r2SCAN+D4 gives monoclinic TiGe$_{2}$F$_{6}$ (C2/m) an E$_{form}$ of -2.56 eV atom⁻¹.
r2SCAN+D4 gives monoclinic BiBr (C2/m) a volume per atom of 35.5 Å3/atom.
rev-vdW-DF2 gives trigonal PdNa$_{2}$Br$_{6}$ (P-31m) a volume per atom of 27.8 Å3/atom.
r2SCAN+rVV10 predicts that orthorhombic AuSrP (Pnma) has a volume per atom of 25.4 Å3/atom.
DFT (r2SCAN) gives wurtz-stannite HgCu$_{2}$SiSe$_{4}$ a volume per atom of 22.5 Å3/atom.
optB86b-vdW predicts that monoclinic Al$_{2}$GeI$_{8}$ (C2/m) has an E$_{form}$ of -0.56 eV atom⁻¹.
r2SCAN+rVV10 predicts that orthorhombic SnCl$_{3}$F (C222$_{1}$) has a volume per atom of 27.8 Å3/atom.
When FeScGe (P-62m) is measured, the ordered moment is 0.53 μB (hexagonal Fe2P-type, single crystal, for Fe, 4 K, single-crystal neutron diffraction). DFT (r2SCAN) predicts that hexagonal FeScGe (P-62m) has a largest local moment of 2.79 μ_B, a magnetization of 0.00 T, an abs((N_↑ − N_↓)/(N_↑ + N_↓)) at E$_{F}$ of 0.0 % and an energy of the lowest non-ferromagnetic order relative to the ferromagnetic state of -9 meV per magnetic atom.
DFT (r2SCAN) gives monoclinic ordered LiMgHg$_{0.5}$Cd$_{2.5}$ (P2$_{1}$/m) a volume per atom of 19.8 Å3/atom.
r2SCAN+rVV10 predicts that tetragonal Rh$_{4}$Ru$_{2}$Y$_{7}$Cl$_{2}$ (I4/mmm) has a crystallographic density D$_{x}$ of 7.13 g cm⁻³, an energy relative to the most stable decomposition products of 61 meV per atom, a cohesive energy per atom of 5.64 eV atom⁻¹ and a total DOS at the Fermi energy of 0.32 per eV per atom.
crystal optics for second-harmonic generation (r2SCAN's bands, shifted to HSE06's gap) gives BaTi2O5 (C2) a shortest phase-matched second-harmonic wavelength of 542 nm, a birefringence at a wavelength of 1550 nm of 0.055 and a walk-off angle along the optimal phase-matching direction at 1550 nm of 1.5 °.
DFT (r2SCAN) gives hexagonal Ti$_{2}$HfScN$_{4}$ (P6$_{3}$/mmc) a net spin moment of 0.00 μB/atom.
r2SCAN+rVV10 predicts that rhombohedral NbNaS$_{2}$ (R3m) has a crystallographic density D$_{x}$ of 4.24 g cm⁻³, an energy relative to the most stable decomposition products of -77 meV per atom and a cohesive energy per atom of 4.96 eV atom⁻¹.
an optimally tuned hybrid (PBE-based, with a spin-orbit correction) gives Ruddlesden-Popper SnBa$_{2}$O$_{4}$ (I4/mmm) a computed lowest direct band gap minus fundamental band gap from the optimally tuned hybrid of 0.32 eV.
DFT (r2SCAN) predicts that monoclinic OsAsP (P2/m) has a volume per atom of 15.9 Å3/atom.
DFT (r2SCAN) gives rhombohedral ordered Hf$_{0.5}$Ti$_{0.5}$Cl (R3m) an E$_{form}$ of -1.43 eV atom⁻¹.
r2SCAN+rVV10 gives triclinic Tl$_{2}$SiSe$_{3}$ (P-1) a min ω$_{opt}$(Γ) of 27 cm-1 and a frequency of the highest optical mode at the Γ point (LO–TO splitting included) of 468 cm-1.
r2SCAN+rVV10 predicts that orthorhombic AlMgKF$_{6}$ (Imma) has a crystallographic density D$_{x}$ of 2.82 g cm⁻³, an energy relative to the most stable decomposition products of 15 meV per atom and a cohesive energy per atom of 5.05 eV atom⁻¹.
an optimally tuned hybrid with spin-orbit coupling predicts that MgHg3F6 (R32) has a computed band-gap energy of 5.56 eV.
DFT (r2SCAN) predicts that orthorhombic Bi$_{2}$Tl (Cmmm) has a crystallographic density D$_{x}$ of 10.77 g cm⁻³, an energy relative to the most stable decomposition products of 32 meV per atom, a cohesive energy per atom of 2.20 eV atom⁻¹ and a total DOS at the Fermi energy of 0.48 per eV per atom.
r2SCAN+rVV10 predicts that BaSn2OF4 (I4/mmm) has a ¹¹⁹Sn quadrupole splitting of 3.13 mm/s.
DFT (r2SCAN) predicts that monoclinic WTlRbO$_{4}$ (C2) has a volume per atom of 20.6 Å3/atom.
DFT (r2SCAN) predicts that orthorhombic CuBaSbTe$_{3}$ (Pmn2$_{1}$) has a volume per atom of 34.6 Å3/atom.
In experiments on TaLuO4 (M'-type fergusonite, P2/a, P2/c), the static permittivity is 16.2 (ceramic, 300 K, infrared reflectivity fit). DFT (r2SCAN) predicts that monoclinic TaLuO$_{4}$ (P2$_{1}$) has an ε$_{s}$ of 22.0.